Computed values

At the PBEsol level, MnGaAl (P42/mmc) shows a mean atomic volume of 15.6 Å³ per atom.
According to r2SCAN, CsHgInCl6 (cesium mercury indium chloride) (#149) has a mean atomic volume of 34.6 Å³ per atom.
According to r2SCAN, Bi2ScO4Cl (#123) has a mean atomic volume of 15.8 Å³ per atom.
At the MACE-MPA-0 (machine-learned potential) level, TiIn2AlO6 (R3) shows a mean atomic volume of 11.2 Å³ per atom.
At the HSE06 level, TaNbVN3 (tantalum niobium vanadium nitride) (#156) (+0.5% biaxial strain in the (0001) plane) shows a mean atomic volume of 10.0 Å³ per atom.
At the PET-MAD-S 1.6 (machine-learned potential) level, wilkmanite (Ni3Se4) (C2/m) shows a mean atomic volume of 16.7 Å³ per atom. When it is measured, the volume is 16.79 Å³/atom (diffraction).
According to MS2, Sb2O3 (antimony sesquioxide) (#114) has a mean atomic volume of 16.1 Å³ per atom. In experiments on Sb2O3 (Fd-3m), the volume is 17.17 Å³/atom (diffraction).
According to PBEsol, BeMn3Te4 (beryllium manganese telluride) (#115) has a mean atomic volume of 27.4 Å³ per atom.
At the vdW-DF2 level, Y3BiO6 (yttrium bismuth oxide) (#148) shows a mean atomic volume of 16.6 Å³ per atom.
At the GAM level, ordered InAs0.875Sb0.125 (#115) shows a mean atomic volume of 31.9 Å³ per atom.
According to PET-MAD-S 1.6 (machine-learned potential), RbZn2I5 (rubidium zinc iodide) (#5) has a mean atomic volume of 41.2 Å³ per atom.
According to r²SCAN+D3(BJ), C28H14Cl2N4 (#2) (+1.5% biaxial strain in the (001) plane) has a mean atomic volume of 10.8 Å³ per atom. When unstrained C28H14Cl2N4 (P-1) is measured, the volume is 11.19 Å³/atom (274 K, diffraction).
At the MACE-MPA-0+D3(BJ) (machine-learned potential) level, ordered As2Te1.5S1.5 (#8) (+2.4% biaxial strain in the (001) plane) shows a mean atomic volume of 25.9 Å³ per atom.
According to MACE-MPA-0 (machine-learned potential), Sn4GePb3 (#156) has a mean atomic volume of 36.4 Å³ per atom.
According to r2SCAN, the Sc-Pd-Al compound Sc3Pd2Al4 (#174) has a mean atomic volume of 17.8 Å³ per atom.
At the PET-OMat-S (machine-learned potential) level, Mn3Fe6Co2Ni4 (P-1) shows a mean atomic volume of 10.8 Å³ per atom.